First-principles data

Crystal, Space group, Theory, Shear modulus μ [GPa], Young's modulus of elasticity [GPa], observed
potassium bismuth titanium oxide KBiTi2O6, "P4mm, tetragonal", r²SCAN, 41, 102, "KBiTi2O6 (alloy, P4mm): Young's modulus 120 GPa (dynamic mechanical analysis)"
YAl3N4, P63mc, r²SCAN, 70, 186, -
MgCdP4, Pc, r²SCAN+rVV10, 26, 69, -
MgPd3B, Pnma, r²SCAN, 36, 101, -